Task: estimate the HSE06 hybrid DFT result for cubic perovskite CsHgF3.
Answer: average volume per atom 20 Å^3/atom
Experiment gives it a volume of 19.09 Å³/atom (diffraction).

Task: estimate the r2SCAN meta-GGA result for MnCo3Ge2 [P-3m1].
Answer: maximum local magnetic moment 3.29 Bohr magnetons, net magnetization 1.01 T, modulus of the electron spin polarization P(E_F) 57 % and energy of the lowest non-ferromagnetic order relative to the ferromagnetic state 58 meV per magnetic atom